compound	space group	system	theory	remark	average volume per atom [Å³ per atom]	expt.
V3Co	Pm-3n	-1% uniaxial strain along [001]	DFT (PBEsol)	-	12	-
TiCr5Ga2	P-4m2	-1.5% uniaxial strain along [100]	r2SCAN meta-GGA	-	12	-
MoSiGe	P3212	+1.5% biaxial strain in the (11-20) plane	r2SCAN meta-GGA	-	14	-
Mn$_5$CuGe$_2$	Amm2	-	MACE-MPA-0 (machine-learned potential)	-	12	-
chalcopyrite CuAlS2	I-42d	-2% biaxial strain in the (110) plane	DFT (PBEsol)	-	18	unstrained CuAlS2 (I-42d): volume = 18.38 Å³/atom (diffraction)
WC-type TaC	-	-	MACE-MPA-0 (machine-learned potential)	-	12	TaC (Fm-3m): volume = 11.04 Å³/atom (diffraction)
In$_2$TeSe	P$\bar{6}$m2	P-6m2 order with 33% unlike pairs	r2SCAN+D3(BJ)	-	33	-
Ca2NiN2	I4/mmm	-	DFT (PBEsol)	doubtful: it relaxed to a cell whose proportions differ from the given one's by over 8%	15	volume = 15.56 Å³/atom (297 K, diffraction)
Ag$_2$Li$_2$TiS$_4$	I$\bar{4}$2m	-1% uniaxial strain along [001]	r2SCAN meta-GGA	-	21	-
SrAu$_2$GeS$_4$	I222	-	DFT-LDA	-	22	-
CoOF	P41212	spins parallel	r2SCAN meta-GGA	-	10	-
Ti$_5$Pt$_3$	P4/mmm	-	DFT (PBEsol)	-	15	-
AgInSn	C2/m	-1% uniaxial strain along [001]	HSE06 hybrid DFT	doubtful: it relaxed to a cell whose proportions differ from the given one's by over 8%	25	-
Sc$_3$Au$_2$Zn$_2$In$_2$	Cm	-	vdW-DF3-opt2	-	19	-
Y3RhAgPdGa3	P-6	+0.75% uniaxial strain along [11-20]	r2SCAN+D3(BJ)	-	20	-
HfWCSi	R3m	at 10 GPa	r2SCAN meta-GGA	-	14	-
CsRbNiH$_4$	I$\bar{4}$m2	-	DFT (PBEsol)	-	21	-
Ti$_3$SbO$_2$	P$\bar{3}$m1	at 6 GPa	r2SCAN meta-GGA	-	12	-
Hf$_3$PtS$_4$Te$_4$	R3m	-	MACE-MPA-0 (machine-learned potential)	-	27	-
TiNb$_{11}$	Immm	-	PET-OMat-S (machine-learned potential)	-	18	-
LiBi2NbO6	R3	R3 order with 67% unlike pairs	PET-MAD-S 1.6 (machine-learned potential)	doubtful: a label or description may not fit the structure that was computed	14	-
HCl	Pnma	at 3 GPa	HSE06+D3	-	16	HCl (Cmc21) at ambient pressure: volume = 19.77 Å³/atom (diffraction)
HfZr$_3$N$_4$	C2/m	-	r2SCAN meta-GGA	-	12	-
AgAu	Pmma	-	DFT-LDA	-	16	-